Simulation summary

Formula & Space group & System & expt. & Method & Result \\
\hline
NbMoAl6 & No. 123 & - & - & hybrid DFT (HSE06) & bulk modulus B 144 GPa \\
LiVPb2O6 & No. 146 & - & - & DFT (PBEsol) & V/N 13 Å3/atom \\
Cd5ZnSSe5 & P3m1 & -2% biaxial strain in the (0001) plane & - & PBE0-1/3 & theoretical smallest valence-to-conduction band gap at the same k-point 2.738 eV \\
Cr2ZrTi2CP4 & No. 44 & - & - & DFT (r2SCAN) & magnetic moment 0.6 Bohr magnetons per atom \\
NbW3Se8 & No. 25 & - & - & GFN1-xTB (tight binding) & theoretical VBM–CBM gap 0.0 eV \\
C5H4N2O3Se2 & No. 2 & - & - & rVV10 & V/N 12 Å3/atom \\
Ni2CuSn4 & No. 166 & - & - & DFT (r2SCAN) & V/N 19 Å3/atom \\
MnIr2Al3 & No. 123 & -3.6% biaxial strain in the (110) plane & - & PBEsol+SOC & magnetic moment 0.2 Bohr magnetons per atom \\
Cs2NaZnF6 & No. 225 & +1% biaxial strain in the (111) plane & - & DFT (LDA) & theoretical VBM–CBM gap 0.0 eV \\
NpNi2 & No. 166 & +1% uniaxial strain along [0001] & - & PET-OMat-S (machine-learned potential) & E_strain 4.243 meV per atom; σ (uniaxial, tension positive) 0.428 GPa \\
LaAlTa2O8 & P2 & - & - & hybrid DFT (HSE06) & theoretical VBM–CBM gap 5.2 eV \\
delta-AuSn & No. 194 & +1.5% uniaxial strain along [0001] & - & PBEsol+D3(BJ)+SOC & electronic DOS in a window of about ±0.2 eV centered on the Fermi energy 0.354 states/eV per atom; ⟨vF⟩ 10.67 10⁵ m/s \\
K2CeF6 & P-62m & - & - & DFT (r2SCAN) & bulk modulus B 51 GPa \\
CsAlSe2 & C2/c & - & - & DFT (PBEsol) & harmonic mean of the directional hole effective masses 1.345 mₑ; modulus of rigidity (Hill average) 7.42 GPa; aggregate Young's modulus Y (VRH) 19.02 GPa; Poisson's ratio from the Hill-averaged bulk and shear moduli 0.282; polycrystalline P-wave velocity 2.483 km s⁻¹ \\
Pb3MgS4 & No. 123 & - & - & MS-B86bl & harmonic mean of the directional hole effective masses 0.142 mₑ \\
PbZn3Se2Te2 & Pmm2 & - & - & optB88-vdW & V/N 31 Å3/atom \\
Hg2CuTi-type Mn2CoGe & - & +2.4% uniaxial strain along [110] & - & DFT (r2SCAN) & theoretical VBM–CBM gap 0.0 eV \\
Ba2CoPtN & No. 123 & at 4 GPa & - & optB88-vdW & magnetic moment 0.0 Bohr magnetons per atom \\
CoNi2Zn & P4/mmm & - & - & MS2 & electronic DOS in a window of about ±0.2 eV centered on the Fermi energy 0.663 states/eV per atom; ⟨vF⟩ 3.656 10⁵ m/s; near-EF spin polarization -52.36 %; highest spin moment of any atom 1.976 μ_B \\
SrCu2O2 & No. 141 & - & a = 5.48, c = 9.82 Å, density = 5.51 g/cm³ (single crystal, direct density measurement) & hybrid DFT (HSE06) & a 5.498 Å; c-axis lattice parameter 9.834 Å; theoretical density 5.513 g/cm3; average nearest-neighbor distance ⟨dNN⟩ 1.968 Å; d_min(O–first shell) 1.846 Å; first-shell O bond distance (max.) 1.846 Å \\
Mn3Al2Ge & Cmmm & - & - & PBEsol+DMFT & largest lasting magnetic moment of any d shell in the paramagnetic regime 2.246 μ_B; maximum equal-time d-shell moment 2.753 μ_B \\
Pd8Ga2Bi & No. 12 & - & - & DFT (r2SCAN) & average distance from the Ga site to its 9 nearest neighbors 2.586 Å \\
HfW2Se8 & No. 164 & - & - & DFT (LDA) & theoretical VBM–CBM gap 0.3 eV \\
AgF2H & No. 166 & -1% biaxial strain in the (0001) plane & - & DFT (PBEsol) & electron band mass 0.55 mₑ \\